At the B3LYP level, bcc iron (Im$\bar{3}$m) shows a spin moment per Fe atom of 2.96 μ_B. When Fe (Im-3m) is measured, the ordered moment is 2.22 μB (bcc, for Fe, polarised neutron diffraction).
According to r²SCAN-L, Th2Se5 (Pbcn) has an E$_{form}$ of -1.73 eV atom⁻¹.
At the BEEF-vdW level, ZnBr$_2$ (zinc bromide) (I4$_1$/acd) shows a V/N of 33.8 Å3/atom. In the lab, it shows a volume of 29.42 Å³/atom (diffraction).
According to PBE+U, 1T-iron(II) iodide has a calculated minimum direct energy gap of 1.99 eV.
At the B3LYP level, perovskite barium stannate shows a calculated E$_{gap}$ of 2.37 eV. In the lab, it shows a band gap of 3.1 eV (perovskite).
According to B3LYP, NiTiSb (F$\bar{4}$3m) has an a of 6.018 Å. In the lab, it shows a = 5.878 Å (diffraction).
According to DFT-r2SCAN, zircon-type YAsO4 (I41/amd) has an a of 7.065 Å and a cell parameter along the c axis of 6.303 Å. Experiment gives YAsO4 (I41/amd) a = 7.039, c = 6.272 Å (chernovite, single crystal).
At the revPBE+D3 level, cubic barium fluoride (Fm$\bar{3}$m) shows a V/N of 20.4 Å3/atom. In experiments on BaF2 (Fm-3m), the volume is 19.86 Å³/atom (diffraction).
According to optB88-vdW, half-Heusler CdLiP has an E$_{form}$ of -0.51 eV atom⁻¹.
According to r²SCAN+D3, AuYGe (P6$_3$mc) has an E$_{form}$ of -0.94 eV atom⁻¹.
According to PBE+D3, rock-salt titanium carbide has a G$_{iso}$ of 193 GPa, an isotropic Young's modulus of 466 GPa, a polycrystalline Poisson's ratio ν of 0.208, an elastic stiffness coefficient c$_{11}$ of 564 GPa, an elastic stiffness coefficient c$_{12}$ of 118 GPa and an elastic stiffness coefficient c$_{13}$ of 118 GPa. Experimentally, it has a shear modulus of 182 GPa (isotropic average of measured elastic constants), a Young's modulus of 450 GPa (fibre), a Poisson's ratio of 0.19, a C11 of 500 GPa (NaCl structure) and a C12 of 113 GPa (cubic, single crystal, 298 K).
At the DFT-HSE06 level, Cr$_2$O$_3$ (chromia) (R$\bar{3}$c) shows an elastic stiffness coefficient c$_{33}$ of 370 GPa, an elastic stiffness coefficient c$_{44}$ of 163 GPa and an elastic stiffness coefficient c$_{66}$ of 114 GPa. As measured, it has a C33 of 362 GPa (eskolaite, 298 K) and a C44 of 159 GPa (single crystal).
According to PBE+D3, nine-layer rhombohedral barium ruthenate has a net magnetic moment μ of 0.01 μB/atom. In the lab, BaRuO3 (3C cubic perovskite, Pm-3m) shows a saturation moment per atom of 0.16 μB.
According to r²SCAN0, calcite calcium carbonate has an elastic stiffness coefficient c$_{33}$ of 92.5 GPa, an elastic stiffness coefficient c$_{44}$ of 37.9 GPa and an elastic stiffness coefficient c$_{66}$ of 49.3 GPa. When it is measured, the C33 is 83.1 GPa (calcite, single crystal, 298 K), the C44 is 32.7 GPa (calcite, single crystal, 298 K) and the C66 is 43.7 GPa (calcite, single crystal).
According to LAK, SrCrO$_4$ (strontium chromate) (P2$_1$/c) has an a of 6.780 Å, a cell length b of 7.417 Å, a cell parameter along the c axis of 8.633 Å and a ∠(a, c) of 126.77 °. In experiments on it, a = 7.065, b = 7.376, c = 6.741 Å (monazite-type, P21/n setting, powder XRD, on the paper's own axes).
At the vdW-DF-cx level, YCl$_3$ (yttrium chloride) (C2/m) shows a calculated E$_{gap}$ of 4.65 eV.
According to DFT-r2SCAN, gamma-cesium lead iodide (Pnma) has an E$_{form}$ of -1.19 eV atom⁻¹. When it is measured, the formation enthalpy is -538.9 kJ/mol (solution calorimetry in DMSO).
According to revTPSS, reedmergnerite (NaSi$_3$BO$_8$) has a G$_{iso}$ of 45.6 GPa, an isotropic Young's modulus of 111 GPa, a polycrystalline Poisson's ratio ν of 0.218, an elastic stiffness coefficient c$_{11}$ of 208 GPa, an elastic stiffness coefficient c$_{12}$ of 8.3 GPa and an elastic stiffness coefficient c$_{13}$ of 45.1 GPa.
According to DFT-HSE06, spinel Sc$_2$CdS$_4$ has a calculated E$_{gap}$ of 1.98 eV. Experiment gives Sc2CdS4 (Fd-3m) a band gap of 2.3 eV (spinel).
According to r²SCAN+U, with HSE06's ε∞, spinel cadmium chromite has an ε(0) of 9.9.
At the DFT-r2SCAN level, Ba$_4$Ge$_3$S$_9$Cl$_2$ (P6$_3$) shows an a of 9.893 Å and a cell parameter along the c axis of 12.159 Å. Measurements on it find a = 9.82, c = 12.054 Å (hexagonal).
According to BLYP, MnP-type cobalt monophosphide has a net magnetic moment μ of 0.00 μB/atom.
At the PBE+D3 level, brucite (magnesium hydroxide) (remark: without LO-TO splitting) shows a highest-frequency Γ mode without LO–TO splitting of 3722 1/cm. As measured, Mg(OH)2 (P-3m1) has a highest zone-centre phonon of 3697 cm⁻¹ (brucite, powder, FTIR).
According to G₀W₀@HSE06, K$_4$GeP$_4$S$_{12}$ (C2/c) (based on the r²SCAN-rVV10 crystal structure) has a calculated minimum direct energy gap of 4.26 eV.